ScRu2CP (Cmcm) by PBEsol+DMFT => largest persistent d-electron local moment in the paramagnet 0.062 μB, maximum instantaneous local moment of a d shell 1.481 μB, quasiparticle mass enhancement 1/Z 1.081
Ag8Ge(100) surface (I4/mmm), 8.6 Å thick film by r2SCAN+SOC => electron work function 4.23 eV
MgTe (magnesium telluride) (Pmmn), (010) slab, 7.0 Å thick film by LAK => calculated E_g (direct) 2.815 eV [measured: bulk MgTe (F-43m): band gap = 3.5 eV (quoted in the Experimental column of Table 1)]
PdTl2F6(110) surface (Fm-3m), 6.0 Å thick film by HSE03 => calculated electronic band gap 3.65 eV